Simulation summary

r2SCAN meta-GGA run on LaPbO2Br (Cmcm, No. 63) finished: highest vibration at Γ, without the longitudinal shift = 527 cm⁻¹, strongest Raman line between 120 and 400 cm⁻¹ = 172 cm⁻¹, scattering efficiency of the strongest Raman line between 120 and 400 cm⁻¹ = 317.7 10⁻⁹ per cm and steradian, scattering efficiency of all the Raman lines between 120 and 400 cm⁻¹, longitudinal ones aside = 562.7 10⁻⁹ per cm and steradian, share of the strongest Raman line between 120 and 400 cm⁻¹ in the spectrum's area = 37 %
vdW-DF3-opt2 run on ZrP2O7 (R-3, No. 148) finished: highest vibration at Γ, without the longitudinal shift = 1143 cm⁻¹, strongest Raman line between 700 and 1400 cm⁻¹ = 1052 cm⁻¹
r2SCAN meta-GGA run on UMgBa2O6 (Fm-3m, No. 225) finished: highest vibration at Γ, without the longitudinal shift = 751 cm⁻¹, frequency of the strongest Raman line = 751 cm⁻¹, scattering efficiency of the strongest Raman line above 50 cm⁻¹ = 303.9 10⁻⁹ per cm and steradian, scattering efficiency of all the Raman lines above 50 cm⁻¹, longitudinal ones aside = 817.6 10⁻⁹ per cm and steradian, share of the strongest Raman line in the area of all above 50 cm⁻¹, longitudinal ones aside = 37 %; vs measured: highest zone-centre phonon = 753 cm⁻¹ (powder, Raman)
r²SCAN+rVV10 run on Th3Li2K2P4 (P-3m1, No. 164) finished: highest vibration at Γ, without the longitudinal shift = 445 cm⁻¹, lowest optical vibration = 44 cm⁻¹, frequency of K in step with its own copies = 76 cm⁻¹
r2SCAN meta-GGA run on AlMgSi (Pnma, No. 62) finished: highest vibration at Γ, without the longitudinal shift = 360 cm⁻¹, lowest optical vibration = 126 cm⁻¹, root-mean-square frequency of the vibrations = 235 cm⁻¹
r²SCAN+rVV10 run on Si2ON2 (Cmc21, No. 36) finished: highest vibration at Γ, without the longitudinal shift = 1081 cm⁻¹, strongest Raman line between 120 and 400 cm⁻¹ = 191 cm⁻¹, scattering efficiency of the strongest Raman line between 120 and 400 cm⁻¹ = 75.3 10⁻⁹ per cm and steradian, scattering efficiency of all the Raman lines between 120 and 400 cm⁻¹, longitudinal ones aside = 86.3 10⁻⁹ per cm and steradian, share of the strongest Raman line between 120 and 400 cm⁻¹ in the spectrum's area = 77 %
r2SCAN meta-GGA run on Cu3KSb5 (P6/mmm, No. 191) finished: highest vibration at Γ, without the longitudinal shift = 174 cm⁻¹, lowest optical vibration = -79 cm⁻¹
r2SCAN meta-GGA run on NbTiB4 (P6/mmm, No. 191) finished: highest vibration at Γ, without the longitudinal shift = 858 cm⁻¹, lowest optical vibration = 241 cm⁻¹, root-mean-square frequency of the vibrations = 534 cm⁻¹
r2SCAN meta-GGA run on CaCd2P2 (P-3m1) finished: highest vibration at Γ, without the longitudinal shift = 256 cm⁻¹, lowest optical vibration = 77 cm⁻¹, frequency of Ca in step with its own copies = 156 cm⁻¹
r²SCAN+rVV10 run on LiSGaF (GaSrLiF6) finished: highest vibration at Γ, without the longitudinal shift = 590 cm⁻¹, share of the strongest infrared line in the strength of all = 20 %, strength of the strongest infrared line = 439 km/mol per formula unit, strength per volume of all the infrared lines = 18.73 km/mol per Å³
r2SCAN meta-GGA run on PdNa3C2 (P-31m, No. 162) finished: highest vibration at Γ, without the longitudinal shift = 1853 cm⁻¹, lowest optical vibration = 49 cm⁻¹, root-mean-square frequency of the vibrations = 494 cm⁻¹
r2SCAN meta-GGA run on TaMg2N3 (C2/c, No. 15) finished: highest vibration at Γ, without the longitudinal shift = 763 cm⁻¹
r2SCAN meta-GGA run on PdBaH2 (P4/mbm, No. 127) finished: highest vibration at Γ, without the longitudinal shift = 1496 cm⁻¹, lowest optical vibration = -25 cm⁻¹
r2SCAN meta-GGA run on cubic perovskite PdSrH3 finished: highest vibration at Γ, without the longitudinal shift = 1032 cm⁻¹, lowest optical vibration = 130 cm⁻¹, frequency of H in step with its own copies = 892 cm⁻¹
r2SCAN meta-GGA run on NaAlH4 (I41/a) finished: highest vibration at Γ, without the longitudinal shift = 1815 cm⁻¹, strongest Raman line between 120 and 400 cm⁻¹ = 200 cm⁻¹, scattering efficiency of the strongest Raman line between 120 and 400 cm⁻¹ = 125.3 10⁻⁹ per cm and steradian, scattering efficiency of all the Raman lines between 120 and 400 cm⁻¹, longitudinal ones aside = 237.6 10⁻⁹ per cm and steradian, share of the strongest Raman line between 120 and 400 cm⁻¹ in the spectrum's area = 10 %; vs measured: highest zone-centre phonon = 1762 cm⁻¹ (Raman)
r²SCAN+rVV10 run on SnSb (P-3m1, No. 164) finished: highest vibration at Γ, without the longitudinal shift = 144 cm⁻¹
DFT-LDA run on CaRbAs (P4/nmm, No. 129) finished: highest vibration at Γ, without the longitudinal shift = 231 cm⁻¹
r2SCAN meta-GGA run on LiNaSO4 (P31c, No. 159) finished: highest vibration at Γ, without the longitudinal shift = 1231 cm⁻¹
r²SCAN+rVV10 run on Li4BaCd (P-3m1) finished: highest vibration at Γ, without the longitudinal shift = 354 cm⁻¹, lowest optical vibration = 19 cm⁻¹, frequency of Ba in step with its own copies = 50 cm⁻¹
r2SCAN meta-GGA run on In2PbO4 (Fd-3m, No. 227) finished: highest vibration at Γ, without the longitudinal shift = 572 cm⁻¹, frequency of the strongest infrared line = 343 cm⁻¹, share of the strongest infrared line in the strength of all = 84 %, strength of the strongest infrared line = 4312 km/mol per formula unit, strength per volume of all the infrared lines = 47.84 km/mol per Å³
r2SCAN meta-GGA run on CaCoH3 (Pm-3m) finished: highest vibration at Γ, without the longitudinal shift = 1374 cm⁻¹, lowest optical vibration = 202 cm⁻¹, frequency of H in step with its own copies = 1031 cm⁻¹
r2SCAN meta-GGA run on OsMnGdH6 (F-43m, No. 216) finished: highest vibration at Γ, without the longitudinal shift = 1921 cm⁻¹, lowest optical vibration = 82 cm⁻¹, frequency of H in step with its own copies = 1164 cm⁻¹
r2SCAN meta-GGA run on Be3NbZr3Si3 (Amm2, No. 38) finished: highest vibration at Γ, without the longitudinal shift = 700 cm⁻¹, lowest optical vibration = 116 cm⁻¹, root-mean-square frequency of the vibrations = 371 cm⁻¹
r2SCAN meta-GGA run on TaH2 (Fm-3m) finished: highest vibration at Γ, without the longitudinal shift = 1312 cm⁻¹, lowest optical vibration = 1056 cm⁻¹, frequency of H in step with its own copies = 1188 cm⁻¹